First-principles data

## rock salt niobium nitride
DFT-PBEsol results
second-order elastic constant C44: 86.37 GPa
polycrystalline Poisson's ratio ν (Hill average): 0.309
polycrystalline longitudinal sound velocity: 7.932 km s⁻¹
polycrystalline shear wave velocity: 4.170 km s⁻¹
Debye temperature ΘD from the average sound velocity: 635.2 K
observed: C44 117 GPa (295 K, neutron scattering), Poisson's ratio 0.26 (sound velocity), Debye temperature 363 K (calorimetric, heat capacity); NbN (hexagonal epsilon-NbN, P63/mmc): longitudinal speed of sound 8.77 km/s (ceramic, 300 K, ultrasonic interferometry), transverse speed of sound 4.91 km/s (ceramic, 300 K, ultrasonic interferometry)

## 2H-CuAlO2 (P63/mmc), -1.2% biaxial strain in the (0001) plane
DFT-r2SCAN results
computed direct band gap: 2.782 eV

## Ga3AlSb4 (R3m), -2% uniaxial strain along [0001]
DFT-PBE results
volume per atom: 29.7 Å³ per atom

## anatase-type zirconia, uniaxial ε_[001] = -2.25%, ε⊥ = 0
GW (G0W0@PBEsol) results
computed VBM–CBM gap: 5.71 eV
observed: ZrO2 (phase not stated): band gap 5.8 eV (gate oxide)

## beryllium chloride (P-3m1, trigonal), -0.8% uniaxial deformation along [1-100]
PBE+D3(BJ) results
remark: doubtful
c: 5.758 Å

## GaAlN2 (P3m1, trigonal)
DFT-r2SCAN results
harmonic average of the effective mass of holes over crystal directions: 0.697 m_0

## Ga5AlN6 (Cm, monoclinic), -3.6% equibiaxial strain in (001), other strain components zero
HSE06@PBE results
computed VBM–CBM gap: 4.10 eV

## YSc2N3 (P-3m1, trigonal), -0.8% uniaxial deformation along [1-100]
PET-OMAD-S+D3(BJ) (machine-learned potential) results
wavenumber of the lowest-lying optical phonon at the Brillouin zone centre (negative if imaginary): 159.1 cm^-1

## Sr2CuO2I2 (I4/mmm, tetragonal), -0.8% uniaxial deformation along [110]
DFT (LDA) results
remark: doubtful
DOS near EF (about ±0.2 eV): 0.194 states/eV per atom

## ZrGe3O8 (Pmmm, orthorhombic)
DFT-PBEsol results
computed VBM–CBM gap: 1.10 eV

## TaVO5 (Pm, monoclinic), at p = 10 GPa
DFT-r2SCAN results
conduction-band effective mass: 1.36 m_0

## YAlSe3 (Imma, orthorhombic)
DFT-PBEsol results
a: 6.779 Å
unit-cell edge length b: 9.973 Å
c: 6.784 Å
mass per unit volume: 5.110 g/cc
⟨dNN⟩: 2.589 Å
shortest interatomic distance involving Al: 2.498 Å

## lanthanum scandate (P3m1, trigonal)
PET-OMat-S (machine-learned potential) results
wavenumber of the lowest-lying optical phonon at the Brillouin zone centre (negative if imaginary): 126.0 cm^-1

## SiBr4 (P21/c), +0.5% biaxial strain in the (100) plane
r2SCAN+D4 results
computed direct band gap: 4.746 eV

## Hf2ZrTiSe8 (P-3m1, trigonal), under biaxial strain of +1.2% in the (0001) plane
DFT (LDA) results
remark: doubtful: the gap is so narrow that the bands may be crossed or inverted
computed VBM–CBM gap: 0.04 eV

## gamma-Li3AsO4 (Pnma)
DFT-PBE results
mass per unit volume: 2.984 g/cc
⟨dNN⟩: 1.813 Å
a: 10.89 Å
unit-cell edge length b: 6.343 Å
c: 5.146 Å
avg. NN distance at the As site (4 neighbors): 1.725 Å
observed: density 3.07 g/cm³ (orthorhombic), a = 10.76 Å (X-ray powder diffraction, on the paper's own axes)